Q: What does r2SCAN meta-GGA give for rhombohedral MnRu₃ (R3̄m, #166) (remark: not the ground state)?
A: The magnetic moment per atom is 1.5 μ_B/atom.

Task: estimate the WC result for spherocobaltite (CoCO₃) (FM state).
Answer: magnetic moment per atom 0.6 μ_B/atom

Task: estimate the r2SCAN meta-GGA result for Fe5Co3Pd2 (P4/mmm).
Answer: magnetic moment per atom 2.1 μ_B/atom

Q: What does GGA-PBE give for monoclinic CdCo₃O₄ (Pm, #6) (remark: not the ground state)?
A: The magnetic moment per atom is 1.1 μ_B/atom.

Task: estimate the GGA-PBEsol result for RuFe2Pd (P4/mmm) (-0.8% uniaxial strain along [100]) (remark: doubtful).
Answer: magnetic moment per atom 0.0 μ_B/atom

Task: estimate the r2SCAN meta-GGA result for a two-dimensional crystal of MnFeBr₄ (uniaxial ΔL/L0 = +2% along the in-plane direction orthogonal to a shortest lattice vector).
Answer: magnetic moment per atom 1.5 μ_B/atom

Q: What does GGA-PBEsol give for tetragonal LaMnMg₂ (P4/mmm, #123) (lattice parameters set to LaMnAl₂ values)?
A: The magnetic moment per atom is 0.7 μ_B/atom.

Task: estimate the GGA-PBE result for CeAu4Si2 (Cmmm) (+1.5% biaxial strain in the (100) plane).
Answer: magnetic moment per atom 0.1 μ_B/atom

Q: What does GGA-PBE give for rhombohedral TiFeO₃ (R3c, #161) (+2.4% [0001] uniaxial strain, lateral dimensions fixed)?
A: The magnetic moment per atom is 0.0 μ_B/atom.

Task: estimate the r2SCAN meta-GGA result for LiV2O4 (Fd-3m) (+1.5% biaxial strain in the (001) plane).
Answer: magnetic moment per atom 0.4 μ_B/atom

Q: What does GGA-PBEsol give for a two-dimensional crystal of NiO?
A: The magnetic moment per atom is 0.5 μ_B/atom.

Task: estimate the GGA-PBE result for WVSe2Te2 (P-6m2).
Answer: magnetic moment per atom 0.1 μ_B/atom

Task: estimate the GGA-PBEsol result for trigonal Cu₂ZnSnO₄ (P3̄m1, #164) (+2.25% equibiaxial strain in (0001)) (remark: doubtful).
Answer: magnetic moment per atom 0.1 μ_B/atom

Q: What does GGA-PBE give for tetragonal Ba₂FeTaO₆ (P4/mmm, #123) (+1.2% axial strain in the [100] direction) (remark: not the ground state)?
A: The magnetic moment per atom is 0.4 μ_B/atom.

Task: estimate the GGA-PBE result for hexagonal NiFe (P6̄m2, #187) (-1.6% axial strain in the [11̄00] direction).
Answer: magnetic moment per atom 1.6 μ_B/atom
Experiment gives unstrained Fe0.5Ni0.5 (alloy, Fm-3m) a saturation moment per atom of 1.65 μB (magnetisation).

Q: What does GGA-PBEsol give for Sr2CuCoO6 (P4/mmm) (+1% uniaxial strain along [100])?
A: The magnetic moment per atom is 0.3 μ_B/atom.